DFT results

Calculations on zircon-type yttrium orthoarsenate in I41/amd with r²SCAN yield a volume per atom of 13.1 Å^3/atom. As measured, YAsO4 (I41/amd) has a volume of 12.40 Å³/atom (diffraction).
With r2SCAN+rVV10, we obtain for tetragonal AgMg2AlSe4 in I-42m a volume per atom of 25.2 Å^3/atom.
Calculations on a random solid solution of Zr0.5Ta1.5Si in I4/mcm with r²SCAN yield a volume per atom of 16.7 Å^3/atom.
With r²SCAN, we obtain for a random solid solution of In0.875Mn0.125N in P63mc a volume per atom of 15.1 Å^3/atom.
With r²SCAN, we obtain for a random solid solution of Zr0.975Si0.025O2 in P21/c a volume per atom of 11.8 Å^3/atom.
Calculations on a random solid solution of Al1.875Y0.125O3 in R-3c with r²SCAN yield a volume per atom of 8.8 Å^3/atom.
Calculations on pyrochlore Lu2Ru2O7 with r²SCAN yield a volume per atom of 11.5 Å^3/atom.
With r²SCAN, we obtain for a random solid solution of Hf2Si0.75Ga0.25 in I4/mcm a volume per atom of 18.8 Å^3/atom.
With r2SCAN+U, we obtain for a random solid solution of NiMn0.5Cu0.5F6 in R-3 a volume per atom of 11.4 Å^3/atom.
With r²SCAN, we obtain for a random alloy of InGaO3 in R-3c a volume per atom of 11.2 Å^3/atom.
With r2SCAN+rVV10, we obtain for a random alloy of In0.636Sb0.364P in F-43m (remark: The cell didn't keep the structure that is given, since its atoms moved up to 1.6 Å from their sites, so its values are those of a distorted form) a volume per atom of 25.7 Å^3/atom.
With r2SCAN+rVV10, we obtain for a random alloy of CdS0.9Te0.1 in P63mc a volume per atom of 25.9 Å^3/atom.
Calculations on a random alloy of GdV0.5Ti0.5O3 in Pnma with r2SCAN+U yield a volume per atom of 11.7 Å^3/atom.
With r2SCAN+rVV10, we obtain for rhombohedral Ba2MgPd2 in R-3m a volume per atom of 35.0 Å^3/atom.
With r²SCAN, we obtain for tetragonal lead zirconate titanate 50/50 in I4mm a volume per atom of 13.6 Å^3/atom.
Calculations on a random solid solution of Cu2Cd0.2Zn0.8GeTe4 in I-42m with r2SCAN+rVV10 yield a volume per atom of 27.0 Å^3/atom.
Calculations on eulytite-type bismuth orthogermanate with r²SCAN yield a volume per atom of 15.4 Å^3/atom. As measured, Bi4Ge3O12 (I-43d) has a volume of 15.22 Å³/atom (diffraction).
Calculations on a random solid solution of Mn0.233Ga0.767Ni in Pm-3m with r²SCAN yield a volume per atom of 12.0 Å^3/atom.
With r²SCAN, we obtain for orthorhombic Nb7B4C4 in Immm a volume per atom of 10.9 Å^3/atom. As measured, it has a volume of 10.91 Å³/atom (diffraction).
Calculations on a random alloy of Zn0.125Mg0.875V2O4 in I41/a with r2SCAN+U yield a volume per atom of 10.7 Å^3/atom.
Calculations on a random alloy of Gd3Nb0.2Sb0.8O7 in Cmcm with r²SCAN yield a volume per atom of 13.7 Å^3/atom.
Calculations on tetragonal silver aluminum ditelluride in I-42d with r2SCAN+rVV10 yield a volume per atom of 30.2 Å^3/atom. As measured, it has a volume of 29.31 Å³/atom (diffraction).
Calculations on Rb4Au2BrCl in P2/m with r2SCAN+rVV10 yield a volume per atom of 38.9 Å^3/atom.
Calculations on orthorhombic BaV6O11 in Cmcm with r2SCAN+U yield a volume per atom of 10.9 Å^3/atom.
With r²SCAN, we obtain for a random solid solution of Bi1.5Sb0.5MgO6 in P42/mnm a volume per atom of 12.3 Å^3/atom.
With r2SCAN+rVV10, we obtain for a random solid solution of Cd0.75Pb0.25S in P63mc (remark: The cell didn't keep the structure that is given, since its atoms moved up to 1.5 Å from their sites, so its values are those of a distorted form) a volume per atom of 26.4 Å^3/atom.
With r²SCAN, we obtain for powellite (calcium molybdenum oxide) a volume per atom of 12.9 Å^3/atom. In experiments on it, the volume is 12.99 Å³/atom (298 K, diffraction).
Calculations on a random solid solution of Sn0.929Si0.071O2 in P42/mnm with r²SCAN yield a volume per atom of 11.8 Å^3/atom.
Calculations on V2GaC in P63/mmc with r²SCAN yield a volume per atom of 11.8 Å^3/atom.
Calculations on cubic Ni21Sn2P6 in Fm-3m with r²SCAN yield a volume per atom of 11.5 Å^3/atom.
With r²SCAN, we obtain for a random solid solution of Zr2Se0.75S0.25 in Pnnm a volume per atom of 19.9 Å^3/atom.
With r²SCAN, we obtain for a random alloy of Cu2MgSiSe2.5S1.5 in Pmn21 a volume per atom of 20.6 Å^3/atom.